Simulation summary

rhombohedral graphite (C) (space group R-3m) by rev-vdW-DF2 -> cell volume per atom 9 Å^3/atom [lab value: volume = 8.74 Å³/atom (diffraction)]
Y$_3$Ni$_2$CuAl$_3$ (space group P$\bar{6}$2m) by DFT-r2SCAN -> cell volume per atom 18 Å^3/atom
KGeBi (space group P63mc) by PET-OMat-S (machine-learned potential) -> cell volume per atom 36 Å^3/atom
ZrPd$_7$ (space group Fm$\bar{3}$m), under an applied pressure of 3 GPa by SevenNet-l3i5 (machine-learned potential) -> cell volume per atom 16 Å^3/atom
CH$_7$N$_7$O$_4$ (space group Pc), under an applied pressure of 3 GPa by CHGNet 0.3.0+D3(BJ) (machine-learned potential) (remark: doubtful: it relaxed to a cell whose proportions differ from the given one's by over 8%) -> cell volume per atom 8 Å^3/atom [lab value: CH7N7O4 (Pc) at ambient pressure: volume = 9.59 Å³/atom (293 K, diffraction)]
TeBr$_4$ (space group I4$_1$/amd) by rev-vdW-DF2 -> cell volume per atom 34 Å^3/atom
Hf$_2$CoSi$_2$ (space group C2/m), under biaxial strain of +3% in the (001) plane by DFT-PBEsol -> cell volume per atom 16 Å^3/atom
Ba2Li6In (space group P-3m1), -3% uniaxial strain along [0001] by DFT-PBEsol -> cell volume per atom 28 Å^3/atom
PtPd$_3$P (space group C2/m), under biaxial strain of -1% in the (001) plane by PET-MAD-S 1.6 (machine-learned potential) -> cell volume per atom 15 Å^3/atom
Mg$_5$HgSSe$_5$ (space group R3) by DFT-PBEsol -> cell volume per atom 26 Å^3/atom
ScMgAg$_2$Au$_3$ (space group C2) by N12 -> cell volume per atom 18 Å^3/atom
Sn$_3$Ge$_7$C$_2$ (space group Cm) by DFT-r2SCAN -> cell volume per atom 21 Å^3/atom
Sr5Ag (space group P4/mmm) by HISS -> cell volume per atom 49 Å^3/atom
CdY (space group Pm$\bar{3}$m) by DFT-PBEsol -> cell volume per atom 25 Å^3/atom [lab value: volume = 25.72 Å³/atom (diffraction)]
C5As4 (space group R3c), at 4 GPa by DFT (LDA) -> cell volume per atom 12 Å^3/atom
FePd$_2$Ni (space group I4/mmm) by DFT-PBEsol -> cell volume per atom 13 Å^3/atom
U$_2$W (space group I4/mmm) by rMS-RPBEl -> cell volume per atom 18 Å^3/atom
V$_4$CdO$_{10}$ (space group Amm2), -0.75% uniaxial deformation along [001] by DFT-r2SCAN -> cell volume per atom 15 Å^3/atom
Cu$_2$SiSe$_3$ (space group Cm), Imm2 ordering by DFT-r2SCAN -> cell volume per atom 21 Å^3/atom
Ag4CuAuNb2Te8 (space group I-4m2, No. 119) by DFT-r2SCAN -> cell volume per atom 31 Å^3/atom
InZnVF$_6$ (space group P312), (10$\bar{1}$0)-layered antiferromagnetic order by DFT-PBEsol -> cell volume per atom 16 Å^3/atom
Ti2V2C3N (space group R-3m) by DFT-HSE06 -> cell volume per atom 9 Å^3/atom
NaZrPO5 (space group C2/c), +2.4% biaxial strain in the (001) plane by DFT-r2SCAN -> cell volume per atom 13 Å^3/atom
MgSc2Ge2 (space group P4/mbm) by PET-MAD-S 1.6 (machine-learned potential) -> cell volume per atom 19 Å^3/atom